When Pb1 Sc2 Se1 Te3 in Pnma, orthorhombic is calculated with r²SCAN, the shear modulus is 23 GPa and the Young's modulus is 58 GPa. We ran Boltzmann equation in PET-MAD, on a structure that the potential relaxed and DFT didn't on calcia in P6<sub>3</sub>/mmc, hexagonal (temperature: 300, grain: 20) and found that its share of the lattice thermal conductivity that is tunnelling between modes at 300 K by the Boltzmann equation in a learned potential is 2.92 %, its share of the heat-carrying phonons' scattering that is by four-phonon collisions at 300 K by the Boltzmann equation in a learned potential is 8.9 %, its free path beyond which half of the heat is carried at 300 K by the Boltzmann equation in a learned potential is 14.1 nm, its lattice thermal conductivity along a at 300 K by the Boltzmann equation in a learned potential is 14.54 W/(m K), its lattice thermal conductivity along b at 300 K by the Boltzmann equation in a learned potential is 14.54 W/(m K) and its lattice thermal conductivity along c at 300 K by the Boltzmann equation in a learned potential is 12.62 W/(m K). Experiment gives CaO (Fm-3m) a thermal conductivity of 27 W/(m K) (300 K) and a thermal conductivity of 13.9 W/(m K) (ceramic, pore-free). We ran r²SCAN on BiSbO3 in P41 and found that its calculated least direct gap is 2.86 eV. When Ag2HgAl2 in I4/mmm is calculated with r2SCAN+rVV10, the shear modulus is 12 GPa and the Young's modulus is 34 GPa. When rutile niobium dioxide in P4<sub>2</sub>/mnm, tetragonal is calculated with r²SCAN, the formation energy is -2.75 eV/atom. Experimentally, it has a formation enthalpy of -797 kJ/mol (rutile type). We ran r²SCAN on Hf3TiO8 in P-1 and found that its shear modulus is 88 GPa and its Young's modulus is 228 GPa. When sodium bisulfide in P4/nmm, tetragonal is calculated with HSE06, the mean hole mass within the layers in HSE06 is 1.14 mₑ. We ran r2SCAN, static, by perturbation theory on B2 Be2 F1 La1 O6 in Pmn2<sub>1</sub>, orthorhombic and found that its largest static d for like polarisations is 1.55 pm/V and its powder-averaged static d is 1.27 pm/V.